Calculated properties

Crystal	Symmetry	System	Theory	Remark	Result	measured
NaInO₂ (sodium indate)	R3̄m	under uniaxial strain of -1.5% in the [0001] direction	DFT (PBEsol)	doubtful	hole effective mass (harmonic mean over directions) 1.430 m_0	-
hexagonal close-packed metallic silver	-	under biaxial strain of +0.5% in the (0001) plane	PET-MAD-S 1.6 (machine-learned potential)	without LO-TO splitting	highest optical phonon frequency at Γ 161 cm⁻¹	-
scandium titanium boride (Sc₂TiB₆)	R3̄m	-	DFT (PBE)	-	cell volume per atom 9.5 Å3/atom	-
γ-VH2	Fm-3m	-	PET-OMat-S (machine-learned potential)	-	cell volume per atom 6.2 Å3/atom	volume 6.49 Å³/atom (diffraction)